cubic manganese hexafluorozirconate (Fm-3m) | PBE | crystallographic density D_x: 3.014 g/cm^3 | mean nearest-neighbour distance: 2.040 Å | unit cell dimension a: 8.308 Å | average distance from the Mn site to its 6 nearest neighbors: 2.126 Å; vs measured: density 3.177 g/cm³ (cubic, ordered ReO3 type, X-ray density), a = 8.17 Å (cubic, ordered ReO3 type, X-ray powder diffraction)
β-Y2Si2O7 (C2/m), -0.5% uniaxial strain along [001] | PBE | unit cell dimension a: 6.926 Å | b: 9.083 Å | c-axis lattice parameter: 4.757 Å | crystallographic density D_x: 3.925 g/cm^3 | mean nearest-neighbour distance: 1.755 Å | shortest Si–neighbor distance in the first coordination shell: 1.638 Å; vs measured: Y2Si2O7 (C2/m): a = 6.875, b = 8.97, c = 4.721 Å (powder diffraction, on the paper's own axes); unstrained Y2Si2O7 (β, C2/m): density 4.02 g/cm³ (theoretical (X-ray) density)
hexagonal FeBC (P63mc) | LAK | mean density of states in a window of roughly ±0.2 eV centred on E_F: 0.119 states/eV per atom | spin polarization P close to the Fermi level: -84.50 % | largest local spin magnetic moment μ_spin: 3.014 μ_B
trigonal Mo2SSe3 (P-3m1), ordered P-3m1 structure with 20% unlike-atom pairs | rev-vdW-DF2 (remark: doubtful: it includes the strain energy of another functional's geometry) | heat of formation: -0.72 eV per atom
trigonal WHfS2Se2 (P3m1) | r2SCAN+D3(BJ) | mean density of states in a window of roughly ±0.2 eV centred on E_F: 0.139 states/eV per atom
Si3C5, free-standing 2D crystal, biaxial strain ε_∥ = -1.6% | LDA (remark: doubtful) | electron affinity (EA): 4.57 eV
CsRbPt3S4 (Cmmm) | PBEsol | atomic volume: 25.6 Å³/atom
tetragonal Cs2NaBiCl6 (cesium sodium bismuth chloride) (P4/mmm), at 8 GPa | HSE06@PBE | calculated E_g (direct): 2.663 eV
w-boron nitride | PBE+D3(BJ) | atomic volume: 5.9 Å³/atom; vs measured: BN (F-43m): volume 5.91 Å³/atom (diffraction)
orthorhombic germanium monosulfide, +3% (100) biaxial strain, out-of-plane dimension fixed | PBE0@PBE | calculated E_g (direct): 2.714 eV; vs measured: unstrained GeS (Pnma): smallest direct gap 1.7 eV (single crystal, 20 K, photoreflectance)
low quartz (silica) | PW91 | atomic volume: 12.8 Å³/atom; vs measured: volume 12.62 Å³/atom (diffraction)
monoclinic Na3WN3 (Cc) | PBE0@PBE | calculated band gap: 3.51 eV
monoclinic HfTaGe2Si2 (C2) | PBEsol | heat of formation: -0.48 eV per atom
B32 lithium aluminide | LDA | mean density of states in a window of roughly ±0.2 eV centred on E_F: 0.199 states/eV per atom | avg. Fermi velocity v_F: 5.356 10⁵ m/s
C (carbon), free-standing 2D crystal, +3% uniaxial strain along the shortest lattice vector | GFN1-xTB (tight binding) (remark: without LO-TO splitting) | ω_max(Γ): 1453 cm-1
tetragonal ScVCd (I4mm) | PBEsol | unit cell dimension a: 2.836 Å | c-axis lattice parameter: 13.42 Å | crystallographic density D_x: 6.410 g/cm^3 | mean nearest-neighbour distance: 2.836 Å
monoclinic Li4SiGeO6 (Cm), +2.4% axial strain along [001] at fixed cross-section | HSE06@PBE | calculated E_g (direct): 6.274 eV
cubic BaAl2 (Fd-3m), at the lattice parameters of CaAl2 | PBEsol+D3(BJ) | K_0: 95 GPa
Cs3MgCl5 (I4/mcm) | PBE | atomic volume: 38.2 Å³/atom
trigonal Mg3SSe2 (P3m1), under uniaxial strain of -0.5% in the [11-20] direction | SevenNet-l3i5 (machine-learned potential) | ΔE vs. the undeformed cell: 0.098 meV per atom | applied uniaxial stress (σ > 0 for tension): -0.246 GPa
LiBiI4 (C2/m) | GW (G₀W₀@PBE) | calculated E_g (direct): 3.069 eV
fluorite-type purple plague | PBEsol | mean density of states in a window of roughly ±0.2 eV centred on E_F: 0.301 states/eV per atom | avg. Fermi velocity v_F: 10.96 10⁵ m/s | Hill shear modulus: 41.95 GPa | aggregate Young's modulus Y (VRH): 112.3 GPa | elastic constant C11: 154.7 GPa | elastic constant C12: 95.81 GPa
monoclinic ZrGeSi2O8 (C2/m), biaxially strained by +2.4% in the (001) plane | PBE (remark: doubtful) | effective mass of electrons: 0.93 m_0
orthorhombic KNbO3 (potassium niobate) (Amm2) | GW (G₀W₀@PBE) | calculated E_g (direct): 4.069 eV